Calculated properties

formula	symmetry	case	theory	remark	result	experiment
LaCe2Sn3Bi6	C2/m, no. 12	[010] axis strained uniaxially by +3%	PBEsol	-	atomic volume 28.3 Å3/atom	-
C14H22Cl2Cu2N4O2	P-1, no. 2	under 4 GPa	r2SCAN+D3(BJ)	-	unit-cell edge length a 3.699 Å; b-axis lattice constant 8.060 Å; c 12.42 Å; D_calc 2.190 g/cm3; average nearest-neighbor distance 1.227 Å; minimum first-shell distance around N 1.339 Å	-
carbon disulfide	P63/mmc, no. 194	under 1.5 GPa	PET-OMAD-S (machine-learned potential)	doubtful: it includes the strain energy of another functional's geometry	enthalpy with the P42/mnm phase taken as zero 1135 meV per atom	-
Te2SeSO8	Cm, no. 8	[100] axis strained uniaxially by -0.8%	PBEsol	-	atomic volume 14.9 Å3/atom	-
MgPt5Pd2	I4/mmm, no. 139	-	MACE-MPA-0 (machine-learned potential)	-	isotropic shear modulus μ (Hill approximation) 69.85 GPa; Hill-averaged Young's modulus 186.4 GPa; elastic stiffness coefficient c11 241.4 GPa; elastic stiffness coefficient c12 159.2 GPa; elastic stiffness coefficient c13 157.4 GPa; elastic stiffness coefficient c33 257.5 GPa	-
CrNi3	R-3m	-	PET-OMat-S (machine-learned potential)	-	atomic volume 11.1 Å3/atom	-
La2PdPtGa2N2	P21/m, no. 11	-	r²SCAN	-	atomic volume 17.6 Å3/atom	-
plutonium monosilicide	Fm-3m, no. 225	-	HSE06	not the ground state	max. atomic spin moment ms 4.813 Bohr magnetons; ΔE (vs. Pnma phase) 787.6 meV per atom	-
rhombohedral graphite (carbon)	R-3m, no. 166	[0001] axis strained uniaxially by -1%	r2SCAN+rVV10	-	average transverse strain -0.004 %	-
Ni5MgAs	P4/mmm, no. 123	-	LDA	-	calculated energy band gap 0.00 eV	-
C20H10N2	P-1, no. 2	under 6 GPa	rVV10	doubtful: the cell isn't fully relaxed	atomic volume 8.2 Å3/atom	C20H10N2 (P-1) at ambient pressure: volume = 10.24 Å³/atom (100 K, diffraction)
PdCuSn6	R-3, no. 148	with the lattice vectors of PdAuSn6	HSE06	-	calculated energy band gap 0.00 eV	-
Rh4NiCu5	P3m1, no. 156	-1% isotropic strain within the (0001) plane	PET-OMat-S (machine-learned potential)	-	E(ε) − E(0) 3.183 meV per atom; avg. in-plane stress (+ = tension) -4.066 GPa	-
B20 chromium monogermanide	P213, no. 198	under 6 GPa	r²SCAN	doubtful	atomic volume 13.3 Å3/atom	-
SnSi8C	R3m	-	PET-MAD-S 1.6 (machine-learned potential)	-	E_form 0.29 eV/atom	-
C3H9ClPb	P21/m, no. 11	-	rVV10	-	E_form -0.17 eV/atom	-
Cs2RbFeF6	I4/m	-	PBEsol+DMFT	-	maximum long-time d-shell magnetic moment in the paramagnetic phase 4.808 Bohr magnetons; largest instantaneous d-shell magnetic moment 4.826 Bohr magnetons	-
KInS2	C2, no. 5	-	r²SCAN	-	D_calc 2.590 g/cm3; average nearest-neighbor distance 2.636 Å; unit-cell edge length a 12.28 Å; b-axis lattice constant 7.307 Å; c 6.589 Å; ∠(a, c) of the conventional cell 108.9 deg	-
Sc5Ag4Zn	P4/mmm, no. 123	-	HSE06	-	E_form -0.31 eV/atom	-
CsGeO6Br	P312, no. 149	with the lattice vectors of CsGeO6I	r²SCAN	doubtful: two programs disagree under PBEsol	average nearest-neighbor distance 1.981 Å; mean Br-site bond distance (CN = 6) 1.830 Å	-
GaAlNSb	Pmn21, no. 31	-	HSE06+D3(BJ)	-	calculated energy band gap 0.00 eV	-
CS14	R-3m, no. 166	under 1 GPa	optB88-vdW	-	calculated energy band gap 2.01 eV	-
K5AgAs2	R-3m, no. 166	with the lattice vectors of Rb5AgAs2	HSE06	-	calculated energy band gap 0.79 eV	-
PdPt5	C2/m, no. 12	under 5 GPa	PBEsol+DMFT	-	maximum long-time d-shell magnetic moment in the paramagnetic phase 0.080 Bohr magnetons; largest instantaneous d-shell magnetic moment 0.750 Bohr magnetons; quasiparticle mass enhancement 1.021	-
YCuGa	C2/m, no. 12	-	HSE06	-	frequency of the lowest Γ-point optical mode (negative values denote imaginary frequencies) 75.30 cm-1	-
PtV2Se6	C2/m, no. 12	FM ordering	OFR2	doubtful: it includes the strain energy of another functional's geometry	E_form -0.64 eV/atom	-
Mg2RuH6	Fm-3m	+2% uniaxial strain along [111]	B1WC	-	calculated energy band gap 4.36 eV	-
In2Ga5PBi6	R3m, no. 160	-	r²SCAN	-	E_form -0.02 eV/atom	-
ScNi5	P6/mmm, no. 191	-	PBEsol	-	unit-cell edge length a 4.676 Å; c 3.905 Å; D_calc 7.601 g/cm3; average nearest-neighbor distance 2.410 Å; minimum first-shell distance around Ni 2.338 Å; longest Ni–neighbour distance in the first coordination sphere 2.374 Å	a = 4.69, c = 3.887 Å (diffraction)
strontium orthovanadate	R-3m, no. 166	[1-100] axis strained uniaxially by -1.5%	PBEsol	doubtful	reciprocal of the direction-averaged inverse hole effective mass 1.995 m0	-
FePd3Ni4	I4/mmm, no. 139	-	HISS	-	calculated energy band gap 0.00 eV	-
PuOF	P4/nmm	-	HSE06	-	max. atomic spin moment ms 4.425 Bohr magnetons	-